{"compound": "TaWZr2S8", "space_group": "P3m1", "method": "GGA-PBEsol", "remark": "doubtful: it includes the strain energy of another functional's geometry", "energy of formation [eV per atom]": -1.2}
{"compound": "PbTa5Ge6", "space_group": "Cmmm", "method": "GGA-PBEsol", "energy of formation [eV per atom]": 0.1}
{"compound": "Si5Ge6C", "space_group": "P3m1", "method": "GGA-PBEsol", "energy of formation [eV per atom]": 0.2}
{"compound": "In5P2As2Sb", "space_group": "R3m", "method": "PET-OMAD-S (machine-learned potential)", "energy of formation [eV per atom]": -0.1}
{"compound": "AuZn2Ga", "space_group": "P4/mmm", "method": "SCAN", "energy of formation [eV per atom]": -0.1}
{"compound": "LuNiPd3In", "space_group": "R3m", "method": "GGA-PBEsol", "energy of formation [eV per atom]": -0.6}
{"compound": "CuAu-type CuGaS2", "method": "RPA@r²SCAN", "energy of formation [eV per atom]": -0.8}
{"compound": "La2IrRu2Ni", "space_group": "C2/m", "method": "GGA-PBEsol", "energy of formation [eV per atom]": -0.3}
{"compound": "Cu6Pb", "space_group": "R-3m", "method": "BEEF-vdW", "energy of formation [eV per atom]": 0.1}
{"compound": "Hg2Pb2SSe3", "space_group": "P3m1", "method": "HSE06", "energy of formation [eV per atom]": -0.3}
{"compound": "LuVN2", "space_group": "P63/mmc", "method": "r²SCAN", "energy of formation [eV per atom]": -1.5}
{"compound": "Ti2Mn2Pt2AlGe", "space_group": "P-4m2", "method": "GGA-PBEsol", "energy of formation [eV per atom]": -0.6}
{"compound": "MgPtPd2", "space_group": "P4/mmm", "method": "r²SCAN", "energy of formation [eV per atom]": -0.5}
{"compound": "ZnHfO3", "space_group": "Amm2", "method": "RPA@r²SCAN", "remark": "doubtful: it includes the strain energy of another functional's geometry", "energy of formation [eV per atom]": -2.5}
{"compound": "PdAgSn6", "space_group": "R-3", "method": "optPBE-vdW", "remark": "doubtful: it includes the strain energy of another functional's geometry", "energy of formation [eV per atom]": 0.0}
{"compound": "Na3AlF6", "space_group": "I4/mmm", "measured": "Na3AlF6 (P21/c): formation enthalpy -3301.2 kJ/mol", "method": "r²SCAN", "energy of formation [eV per atom]": -3.3}
{"compound": "C10H8As3O6V", "space_group": "C2", "method": "LDA", "remark": "doubtful: it includes the strain energy of another functional's geometry", "energy of formation [eV per atom]": -0.2}
{"compound": "Ta3Ga4", "space_group": "Immm", "method": "PET-OMat-S (machine-learned potential)", "energy of formation [eV per atom]": 0.0}
{"compound": "La4AuAg2In", "space_group": "R-3m", "method": "r²SCAN", "energy of formation [eV per atom]": -0.5}
{"compound": "ZrTi3C2Se2", "space_group": "P3m1", "method": "GGA-PBEsol", "energy of formation [eV per atom]": -1.2}
{"compound": "Mg2Zn2S3Te", "space_group": "R3m", "method": "PET-OMat-S (machine-learned potential)", "energy of formation [eV per atom]": -0.9}
{"compound": "TaNb2Ni2Al7", "space_group": "Cm", "method": "SCAN", "remark": "doubtful: it includes the strain energy of another functional's geometry", "energy of formation [eV per atom]": -0.3}
{"compound": "ordered ZnSe0.5Te0.5", "space_group": "R3m", "system": "R3m ordering, 38% unlike pairs", "method": "HSE06", "energy of formation [eV per atom]": -0.7}
{"compound": "LaZn2GeSb", "space_group": "P4/nmm", "method": "GGA-PBEsol", "energy of formation [eV per atom]": -0.4}
{"compound": "high-temperature cubic Ni3Sn", "measured": "Ni3Sn (P63/mmc): formation enthalpy -93.8 kJ/mol", "method": "LDA", "energy of formation [eV per atom]": -0.2}
{"compound": "YFeC2", "space_group": "Cc", "method": "r²SCAN", "energy of formation [eV per atom]": -0.3}
{"compound": "In8AsP3Sb4", "space_group": "C2", "method": "GGA-PBEsol", "energy of formation [eV per atom]": -0.1}
{"compound": "LaZrN2", "space_group": "R-3m", "method": "PET-MAD-S 1.6 (machine-learned potential)", "energy of formation [eV per atom]": -1.8}
{"compound": "Ca4S3", "space_group": "R-3m", "method": "LDA", "remark": "doubtful: it includes the strain energy of another functional's geometry", "energy of formation [eV per atom]": -2.0}
{"compound": "KAgPtF6", "space_group": "P312", "method": "GGA-PBEsol", "energy of formation [eV per atom]": -1.7}
{"compound": "BaPbHfNbO6", "space_group": "P42/mmc", "method": "MACE-MPA-0 (machine-learned potential)", "energy of formation [eV per atom]": -2.8}
{"compound": "BaSrMnZn2As2O2", "space_group": "I4mm", "method": "WC", "remark": "doubtful: it includes the strain energy of another functional's geometry", "energy of formation [eV per atom]": -1.4}